{"formula": "TiTaWAg", "sg": "P4mm", "xc": "optB88-vdW", "volume [Å³ per atom]": 17.2}
{"formula": "Zr2ScAg", "sg": "P4mm", "xc": "DFT-r2SCAN", "volume [Å³ per atom]": 21.7}
{"formula": "Cu2SiSe3", "sg": "Cmc21", "xc": "DFT-HSE06", "volume [Å³ per atom]": 21.1}
{"formula": "FeNb2", "sg": "P-3m1", "case": "at 2.5 GPa", "xc": "DFT-r2SCAN", "volume [Å³ per atom]": 15.1}
{"formula": "AgIn2PS2", "sg": "I-4m2", "xc": "DFT-PBEsol", "volume [Å³ per atom]": 24.4}
{"formula": "gamma-P3N5", "sg": "Imm2", "case": "at 8 GPa", "lab value": "P3N5 (Imm2) at ambient pressure: volume 9.25 Å³/atom (diffraction)", "xc": "DFT-r2SCAN", "volume [Å³ per atom]": 8.8}
{"formula": "Sn3ScLu2O6", "sg": "C2/m", "xc": "MACE-MPA-0 (machine-learned potential)", "volume [Å³ per atom]": 16.2}
{"formula": "Ni7CoTi4", "sg": "P2/m", "xc": "EAM (force field)", "volume [Å³ per atom]": 12.9}
{"formula": "ScCoAl2", "sg": "P4/mmm", "xc": "DFT (LDA)", "volume [Å³ per atom]": 14.5}
{"formula": "Ti3HfSi2C6", "sg": "P3m1", "case": "+1.5% biaxial strain in the (0001) plane", "xc": "DFT-PBEsol", "volume [Å³ per atom]": 12.6}
{"formula": "SnSi5C4Ge2", "sg": "P3m1", "xc": "HSEsol", "volume [Å³ per atom]": 14.1}
{"formula": "CdCa3BaTe5", "sg": "Cm", "xc": "BEEF-vdW", "volume [Å³ per atom]": 35.4}
{"formula": "MgAgScTe3", "sg": "Cm", "xc": "DFT-PBEsol", "volume [Å³ per atom]": 33.0}
{"formula": "RbBTiO4", "sg": "F-43m", "xc": "DFT-PBEsol", "volume [Å³ per atom]": 15.4}
{"formula": "GaNb2", "sg": "P-62m", "xc": "r2SCAN-L", "volume [Å³ per atom]": 17.3}
{"formula": "Fe2Pb2OS2F2", "sg": "I4/mmm", "case": "at 6 GPa", "xc": "HISS", "volume [Å³ per atom]": 15.7}